Simulation summary

orthorhombic BiErO9W2 (Pnma) by optB86b-vdW => lattice constant a 31.985 Å, lattice constant b 5.646 Å, lattice constant c 3.931 Å; vs experimental value: a = 32.112, b = 5.64, c = 3.958 Å (293 K, diffraction, on the paper's own axes)
cubic CdIn2S4 by r2SCAN meta-GGA => electronic permittivity 6.37; vs experimental value: electronic permittivity 6.5
strontianite (SrCO3) (Pnma) by LAK => computed band gap 5.14 eV
Cr23C6 (Fm-3m) by vdW-DF3-opt2 => magnetic moment 0.00 μB per atom
HoFeO3 (Pnma) by RPBE => volume 11.7 Å³ per atom; vs experimental value: volume 11.22 Å³/atom (diffraction)
C15 LaRh2 (Fd-3m) by HSE06 hybrid DFT => volume 18.4 Å³ per atom; vs experimental value: volume 18.63 Å³/atom (diffraction)
cubic NbRh3 (Pm-3m) by vdW-DF2 => elastic constant C33 318 GPa, elastic constant C44 140 GPa, elastic constant C66 140 GPa
hexagonal Fe2Mo3O8 (P6_3mc) by r2SCAN0 => computed band gap 2.95 eV; vs experimental value: band gap 1.08 eV (300 K, ellipsometry)